1. ordered Sn₀.₅Ge₀.₅Se [Cmc2₁, No. 36]: DFT-PBE cell volume per atom 26 Å3/atom
2. ordered BiSeI₀.₅Br₀.₅ [Pmn2₁, No. 31]: rev-vdW-DF2 cell volume per atom 33 Å3/atom
3. ordered Mg₀.₅Cd₀.₅Se₀.₅S₀.₅ [Cm, No. 8]: DFT-PBEsol cell volume per atom 25 Å3/atom
4. HfP [Fm3̄m, No. 225]: PET-OMAD-S (machine-learned potential) cell volume per atom 17 Å3/atom
5. t-NbLaO₄: MACE-MPA-0 (machine-learned potential) cell volume per atom 15 Å3/atom [experiment: NbLaO4 (C2/c): volume 13.95 Å³/atom (diffraction)]
6. Ge: SevenNet-l3i5 (machine-learned potential) cell volume per atom 24 Å3/atom [experiment: volume 22.63 Å³/atom (298 K, diffraction)]
7. ordered MgSi₀.₅Ge₀.₅O₃ [Cm, No. 8]: rigid-ion Morse (force field) cell volume per atom 11 Å3/atom
8. ordered Zr₀.₅Ti₀.₅Ge [R3̄m, No. 166]: PET-OMAD-S (machine-learned potential) cell volume per atom 18 Å3/atom
9. ordered MoS₁.₅Se₀.₅ [C2/m, No. 12]: MACE-MPA-0+D3(BJ) (machine-learned potential) cell volume per atom 18 Å3/atom
10. MoSeS [P3̄m1, No. 164]: PBE+D3(BJ) cell volume per atom 18 Å3/atom
11. GeSi2C2Sn [Cm]: DFT-PBEsol cell volume per atom 15 Å3/atom
12. ordered Cd₀.₅Zn₀.₅Sn₀.₅Ge₀.₅O₃ [R3, No. 146]: DFT-PBEsol cell volume per atom 11 Å3/atom